Relaxed structures from a DFT study of anatase TiO2 (I41/amd) with Ce on 3.12% of the Ti sites (9.1×10²⁰ cm⁻³); periodic array of neutral dopants, at the undoped r2SCAN lattice

They can include metastable forms, forms that only their symmetry keeps from distorting, and reference structures, such as a clean host or a free molecule. Many lattices were held, and may come from another functional.

A doped cell (1 Ce, 64 O and 31 Ti atoms), relaxed in r2SCAN on the undoped crystal's lattice:
96
Lattice="-7.5551 -7.5551 0 7.5551 -7.5551 0 0 -7.5551 9.58" pbc="T T T"
O 3.771 -10.547 0.645
O 3.777 -6.451 0.645
O 0.013 -14.166 0.795
O -3.778 -10.363 0.772
O -0.01 -10.388 0.795
O -3.778 -6.635 0.772
O -0.016 -6.611 0.795
O 0.012 -2.833 0.794
Ti 0.002 -12.277 1.2
Ti -3.776 -12.204 1.175
Ti -7.483 -8.5 1.224
Ti -3.779 -8.498 1.2
Ti -0.073 -8.5 1.225
Ce 3.778 -8.499 1.2
Ti -3.776 -4.794 1.175
Ti 0.001 -4.722 1.199
O -1.887 -12.262 1.604
O 1.889 -12.293 1.605
O -5.643 -8.498 1.627
O -1.914 -8.499 1.626
O -1.888 -4.734 1.605
O 1.889 -4.708 1.604
O 1.729 -8.491 1.756
O 5.826 -8.495 1.755
O -3.777 -12.306 3.168
O 0.001 -12.275 3.185
O 3.779 -12.249 3.169
O -3.778 -8.498 3.192
O 0.001 -4.721 3.185
O 0.071 -16.056 3.274
O -0.072 -8.502 3.273
O 3.777 -8.498 3.436
Ti 1.912 -16.053 3.642
Ti -1.889 -12.281 3.588
Ti 1.891 -12.27 3.589
Ti 5.666 -12.27 3.589
Ti -1.912 -8.498 3.641
Ti 1.891 -4.727 3.588
Ti -1.83 -16.052 3.708
Ti 1.832 -8.498 3.708
O -1.858 -14.158 4.022
O 1.91 -14.15 4.005
O -5.643 -10.402 4.005
O -1.912 -10.402 4.004
O 1.86 -10.394 4.021
O 5.696 -10.394 4.022
O -1.909 -6.595 4.004
O 1.858 -6.602 4.022
O -1.828 -16.053 5.647
O 1.913 -16.053 5.603
O -5.677 -12.282 5.587
O -1.879 -12.281 5.588
O 1.878 -12.27 5.587
O 5.677 -12.27 5.587
O -1.913 -8.498 5.602
O 1.828 -8.498 5.648
Ti -1.876 -17.958 6.005
Ti 1.872 -14.152 5.974
Ti -5.68 -14.148 6.006
Ti -1.876 -14.149 6.006
Ti -5.682 -10.4 5.974
Ti -1.873 -10.4 5.974
Ti 1.876 -10.403 6.006
Ti -1.873 -6.597 5.974
O 3.777 -14.105 6.333
O -3.778 -10.447 6.334
O 0.006 -17.954 6.391
O -3.778 -14.19 6.377
O 0.005 -14.153 6.392
O -0.006 -10.399 6.391
O 3.778 -10.363 6.377
O -0.006 -6.598 6.392
O 1.882 -17.976 7.957
O -1.873 -17.92 7.975
O -5.682 -14.184 7.975
O -1.873 -14.189 7.975
O 1.882 -14.135 7.958
O 5.673 -14.137 7.957
O -1.881 -10.417 7.958
O 1.874 -10.368 7.974
Ti -3.779 -14.189 8.338
Ti 3.776 -14.108 8.272
Ti -3.778 -10.447 8.272
Ti 3.777 -10.364 8.338
Ti 0.006 -17.942 8.392
Ti 0.005 -14.168 8.392
Ti 7.548 -14.168 8.392
Ti -0.007 -10.387 8.391
O 3.776 -16.055 8.546
O -3.773 -12.348 8.705
O 3.78 -12.206 8.705
O -0.002 -19.832 8.796
O -3.779 -16.054 8.785
O 0.03 -16.055 8.81
O 0 -12.277 8.796
O -0.027 -8.5 8.809
